Q: What does r2SCAN+D3 give for Bi2Mo2O9 (space group P21/c) (remark: D3 may have made this false; the highest polar mode's)?
A: The zone-centre transverse optical phonon frequency is 922 cm⁻¹.

Task: estimate the r2SCAN0 result for CaZn2P2 (space group P-3m1).
Answer: average volume per atom 19.1 Å^3/atom
When it is measured, the volume is 19.31 Å³/atom (diffraction).

Task: estimate the MS2 result for KNbO₃ (space group Pm3̄m).
Answer: effective isotropic shear modulus μ 123 GPa, E_iso 304 GPa, orientation-averaged Poisson's ratio 0.236, C11 421 GPa, C12 78.1 GPa and C13 78.1 GPa
In experiments on KNbO3 (Pm-3m), the C11 is 255 GPa (cubic perovskite) and the C12 is 80 GPa (cubic perovskite).

Q: What does r2SCAN+D3, with HSE06's ε∞ give for MnNb2O6 (space group Pbcn) (remark: D3 may have made this false)?
A: The εs is 23.0.
As measured, MnNb2O6 (Pbcn) has a static permittivity of 22.4 (ceramic, microwave frequency).